Calculated properties

## ZnGaAlS<sub>4</sub> (space group I-4, no. 82)
DFT (r2SCAN) results
D<sub>calc</sub>: 3.29 g cm⁻³
energy above the convex hull of competing phases: 3 meV atom⁻¹
E<sub>coh</sub> per atom: 3.86 eV atom⁻¹

## Y<sub>2</sub>SnSb (space group Cmcm, no. 63), (131) surface plane
r2SCAN+rVV10 results
surface energy: 1.0 J m-2

## MnNi3Ge2 (space group P21/m)
DFT (r2SCAN) results
net magnetic moment μ: 0.0 μB per atom

## Li<sub>2</sub>Nb<sub>4</sub>O<sub>11</sub> (space group C2/c, no. 15)
DFT (r2SCAN) results
modulus of elasticity in shear: 52 GPa
Young's modulus: 141 GPa

## InSbTe4 (space group C2/m)
r2SCAN+rVV10 results
ΔH<sub>f</sub>: -0.1 eV atom⁻¹

## monoclinic GaTe
vdW-DF3-opt2 results
calculated band gap E<sub>g</sub>: 0.6 eV
experimental value: band gap 1.8 eV (0 K)

## MgNiSi<sub>2</sub> (space group P2<sub>1</sub>/m, no. 11)
DFT (r2SCAN) results
ΔH<sub>f</sub>: -0.3 eV atom⁻¹

## TmMn<sub>6</sub>Ga<sub>2</sub>Sn<sub>4</sub> (space group P6/mmm, no. 191), (0001) surface plane
RPBE results
surface energy: 0.8 J m-2

## Y<sub>2</sub>Rh<sub>2</sub>Al (space group Immm, no. 71)
DFT (r2SCAN) results
ΔH<sub>f</sub>: -0.9 eV atom⁻¹

## Ge<sub>23</sub>O<sub>44</sub>(CO<sub>4</sub>) (space group C2, no. 5), compare: mixture
PBEsol against the same mixture relaxed again results
PBEsol energy relative to the mixture of competing phases: 103 meV atom⁻¹

## GaSe<sub>2</sub> (space group Fdd2, no. 43)
DFT (r2SCAN) results
D<sub>calc</sub>: 5.06 g cm⁻³
energy above the convex hull of competing phases: 171 meV atom⁻¹
E<sub>coh</sub> per atom: 3.05 eV atom⁻¹
density of states at the Fermi level: 0.17 per eV per atom

## zinc-blende InAs (space group F-43m), (110) surface
r2SCAN+rVV10 results
ionization energy (IE) calculated with a semilocal XC functional: 5.07 eV
electron affinity E<sub>ea</sub> calculated with a semilocal XC functional: 4.94 eV
experimental value: ionisation energy 5.42 eV ((110) face), electron affinity 4.9 eV (single crystal, (110) face, photoelectric threshold minus gap)